Calculated properties

[PBE0] Ca16Hf15TeO48 (space group P1): calculated bandgap energy = 4.89 eV
[r²SCAN] Hf3Ni2Ge3 (space group Cmcm): crystal density = 11.38 g/cm³, ΔE vs. competing phases = 36 meV atom⁻¹, E_coh = 5.74 eV per atom, electronic density of states at the Fermi level N(E_F) = 0.44 per eV per atom
[r²SCAN] scheelite-type MoO4Sr, (114) surface: surface energy = 0.66 J/m2
[r²SCAN] monoclinic BiKNa11Nb3O16 (space group Cm), (010) surface: ionization energy = 4.44 eV
[HSE06] Dy6OsO12 (space group R-3) (remark: 4f levels left out): calculated bandgap energy = 1.36 eV
[r²SCAN] monoclinic Si4Ta5 (space group P2_1/c): average volume per atom = 15.6 A^3/atom
[r2SCAN+rVV10] cubic Cu6Se8SiW (space group F-43m): crystal density = 6.08 g/cm³, ΔE vs. competing phases = -6 meV atom⁻¹, E_coh = 4.08 eV per atom
[optB86b-vdW] KRu11O44(BrO3) (space group P1): formation energy per atom = -0.74 eV per atom
[r²SCAN] YCu6Ga6 (space group Immm): magnetic moment per atom = 0.00 Bohr magnetons per atom
[r2SCAN+rVV10] orthorhombic Cs2PdTe2 (space group Pmmn), (210) surface: surface energy = 0.38 J/m2
[r2SCAN+rVV10] tetragonal Cl5Cs3Mg (space group I4/mcm), (100) surface: surface energy = 0.23 J/m2
[a learned potential, on slabs that it relaxed and DFT didn't] LaCuO2 (space group P63/mmc): area-weighted surface energy of the Wulff shape (MLIP-relaxed slabs, no DFT relaxation) = 0.94 J/m2, Wulff area fraction of the main facet family from slabs relaxed with a machine-learning potential but not with DFT = 49 %, Wulff shape flatness (MLIP-relaxed slabs, no DFT relaxation) = 1, elongation of the Wulff construction from slabs optimized with a machine learning interatomic potential but not with DFT = 1.44, Wulff particle sphericity Ψ (surface slabs relaxed by a machine-learning force field, not DFT) = 0.93
[r²SCAN] tetragonal HfHg4Ti2 (space group I4mm) (remark: the magnetic order is undecided): maximum local magnetic moment = 1.04 Bohr magnetons, net magnetization = 0.00 T, unsigned degree of spin polarisation at E_F = 4 %, FM stabilisation energy against the most favourable competing order = -4 meV per magnetic atom
[HSE06] La8Ti7TcSb8O48 (space group P312): calculated bandgap energy = 3.27 eV
[HSE06] cubic Bi2O3 (space group I2_13), non-spin-polarized: calculated bandgap energy = 3.25 eV [measured: Bi2O3 (P21/c): optical gap 2.79 eV (at an unstated temperature, by diffuse reflectance, on a powder of microrods)]
[PBEsol, at the ground state's structure] larnite (Ca2O4Si): estimated E_C − E_5d(Ce³⁺) = 0.98 eV
[RPBE] orthorhombic GaGeNb (space group Fdd2), (010) surface: RPBE ΔE_ads(*H) = -0.08 eV
[r2SCAN+rVV10] trigonal CrGaSe3 (space group P31c): crystal density = 5.15 g/cm³, ΔE vs. competing phases = 32 meV atom⁻¹, E_coh = 3.73 eV per atom
[r2SCAN+rVV10] AgVP2Se6 (space group P1): maximum local magnetic moment = 1.84 Bohr magnetons, net magnetization = 0.10 T [measured: AgVP2Se6 (C2): saturation moment per atom 0.15 μB (isothermal magnetization)]
[RPBE] ErScBi2 (space group P-3m1), (10-10) surface: DFT-RPBE adsorption energy E_ad of molecularly adsorbed NH3 = -0.90 eV
[r2SCAN+rVV10] MgB7 (space group Imma), (010) surface (remark: from the mean of two faces 0.5 eV apart): semilocal ionisation potential IP = E_vac − E_V = 4.56 eV, electron affinity χ from a semilocal functional = 2.90 eV
[PBEsol, at the ground state's structure] orthorhombic GdLaO3 (space group Pnma), site: Gd: estimated E_C − E_5d(Ce³⁺) = 0.63 eV
[r²SCAN] cubic Ag12Sc (space group Im-3), (110) surface: surface energy = 0.89 J/m2
[r2SCAN+rVV10] rhombohedral Br12SiZr6 (space group R-3), (10-10) surface (remark: perhaps lowered by a distortion): surface energy = 0.33 J/m2